DSH run on tetragonal strontium molybdate, at p = 16 GPa finished: calculated lowest direct band-gap energy E_dir = 6.651 eV
hybrid DFT (HSE06) run on SrCaF4 [P4/mmm], -3% biaxial strain in the (001) plane, other dimensions held finished: calculated lowest direct band-gap energy E_dir = 9.381 eV, direction-averaged hole mass mh (harmonic mean) = 1.995 m₀, elastic strain energy = 16.37 meV per atom, average in-plane normal stress (+ tensile, − compressive) = -6.237 GPa
GW (G₀W₀@r2SCAN) run on calcium thioaluminate (CaAl2S4) [#97], +1.6% axial strain along [100] at fixed cross-section finished: calculated lowest direct band-gap energy E_dir = 5.638 eV [experimental value: unstrained CaAl2S4 (Fddd): band gap 4.63 eV (single crystal, 300 K, optical energy gap)]
GLLB-SC run on mercury gallium selenide (HgGa2Se4) [#82], same cell size and shape as HgGa2S4 finished: calculated lowest direct band-gap energy E_dir = 2.017 eV [experimental value: unstrained HgGa2Se4 (thiogallate, I-4): smallest direct gap 1.95 eV (300 K, optical)]
HSE06+D3(BJ) run on ZnN6 [P21/c] finished: calculated lowest direct band-gap energy E_dir = 5.198 eV
DSH run on C6H12N2PdS4 [P-1] finished: calculated lowest direct band-gap energy E_dir = 5.046 eV
r2SCAN+D3(BJ) run on In2Ga4SeS5 [#8] finished: calculated lowest direct band-gap energy E_dir = 1.502 eV
hybrid DFT (HSE06) run on Ca2VO4 [Pbam], spins alternating (010) planes finished: calculated lowest direct band-gap energy E_dir = 3.375 eV, max. atomic spin moment ms = 1.010 μ_B
hybrid DFT (HSE06) run on MgHg2Be2S5 [I-4m2] finished: calculated lowest direct band-gap energy E_dir = 2.340 eV
PBEsol+D3 run on Al2Se3S2 [#8], same cell size and shape as Ga2Se3S2 finished: calculated lowest direct band-gap energy E_dir = 2.025 eV
DFT (PBEsol) run on LaBiIn2O6 [#31], -0.5% equibiaxial strain in (010) finished: calculated lowest direct band-gap energy E_dir = 2.791 eV
optB88-vdW run on Rb3CsAg2Bi2 [#6] finished: calculated lowest direct band-gap energy E_dir = 0.776 eV
DFT-LDA run on C4H9N5 [#15], -0.5% equibiaxial strain in (001) finished: calculated lowest direct band-gap energy E_dir = 5.048 eV
GW (G₀W₀@r2SCAN) run on CSe2 [R-3c], at 1 GPa finished: calculated lowest direct band-gap energy E_dir = 4.099 eV
GW (G₀W₀@r2SCAN) run on Sc3InO6 [#146] finished: calculated lowest direct band-gap energy E_dir = 5.780 eV, optical transition energy (median) = 9.634 eV
hybrid DFT (HSE06) run on TiGa2F8 [#12] finished: calculated lowest direct band-gap energy E_dir = 3.414 eV, direction-averaged hole mass mh (harmonic mean) = 1.210 m₀